LDA predicts that MgAlB₂C₂ in Pmm2 has a N(E) within ~0.2 eV of EF of 0.189 states/eV per atom.
r2SCAN gives PbSi₅ in P3m1 a N(E) within ~0.2 eV of EF of 0.110 states/eV per atom, a Hill-averaged shear modulus GH of 46.19 GPa, a polycrystalline Young's modulus (Hill) of 115.1 GPa, a single-crystal elastic constant C11 of 138.5 GPa, a single-crystal elastic constant C12 of 48.05 GPa and a single-crystal elastic constant C13 of 35.39 GPa.
PBE gives WFe in Cmmm a computed energy gap of 0.00 eV.
GFN1-xTB (tight binding) gives ordered MoS₁.₅Se₀.₅ in P3m1 (+3% uniaxial strain along [1-100], other dimensions held) (remark: doubtful: it relaxed to a cell whose proportions differ from the given one's by over 8%) a lowest ω_opt(Γ) (< 0 if imaginary) of 17.69 cm^-1.
PET-OMAD-S (machine-learned potential) gives C15 CaIr₂ (remark: without LO-TO splitting) an ω_max(Γ) of 229 cm^-1.
PBEsol gives cubic LaAlO3 in Pm-3m (-1.2% biaxial strain in the (111) plane) a lattice parameter along the a axis of 3.749 Å, a ρ_calc of 6.744 g cm⁻³, a mean nearest-neighbour (NN) spacing of 2.026 Å, a shortest bond length from O to its first coordination sphere of 1.874 Å, a longest O bond length in the first coordination shell of 1.874 Å and a relative change in the (111) interplanar spacing of 0.602 %. Measurements on unstrained LaAlO3 (perovskite, Pm-3m) find a = 3.79 Å (cubic perovskite cell). Measurements on unstrained LaAlO3 (rhombohedral perovskite, R-3c) find a density of 6.51 g/cm³.
PBE predicts that YPt2Ga2 in I4/mmm (-3% biaxial strain in the (110) plane) has a N(E) within ~0.2 eV of EF of 0.483 states/eV per atom and a mean in-plane normal stress in the tension-positive convention of -2.200 GPa.
PBEsol gives ordered CoNiGe₀.₅Si₁.₅ in Pm a shortest bond length from Si to its first coordination sphere of 2.239 Å and a longest Si bond length in the first coordination shell of 2.669 Å.
MS2 gives GeTi₂O₆ in C2 (remark: doubtful) an effective mass of electrons of 2.05 m₀.
r2SCAN gives Pt₃RuGeSi₃ in Pm (at 16 GPa) a N(E) within ~0.2 eV of EF of 0.194 states/eV per atom.
HSE06@PBE gives ordered HfS₀.₄Se₁.₆ in P3̄m1 (+3% biaxial strain in the (0001) plane) a computed min. direct gap of 2.053 eV.
PBE+D3(BJ) gives SbSBr in Pnma (+1.5% biaxial strain in the (001) plane) a lattice parameter along the a axis of 8.303 Å, a b lattice parameter of 3.989 Å, a lattice parameter c of 9.583 Å, a ρ_calc of 4.891 g cm⁻³, a mean nearest-neighbour (NN) spacing of 2.651 Å and a shortest bond length from Sb to its first coordination sphere of 2.507 Å. Measurements on SbSBr (Pnma) find a = 8.26, b = 3.97, c = 9.79 Å (diffraction, on the paper's own axes). Measurements on unstrained SbSBr (Pnma) find a density of 4.94 g/cm³ (298 K, X-ray).